First-principles data

compound & symmetry & system & method & volume [Å³/atom] & expt. \\
\hline
TlNa2 & P6/mmm & - & GGA-PBEsol & 27.6 & TlNa2 (C2221): volume 30.14 Å³/atom (diffraction) \\
RuMo & P-6m2 & -2.4% biaxial strain parallel to (0001) & MACE-MPA-0 (machine-learned potential) & 14.5 & - \\
rock-salt TiC & Fm-3m & - & GGA-PBE & 10.2 & volume 10.13 Å³/atom (diffraction) \\
LuLaO$_{3}$ & P3m1 & +2% biaxial strain parallel to (0001) & GGA-PBEsol & 14.5 & - \\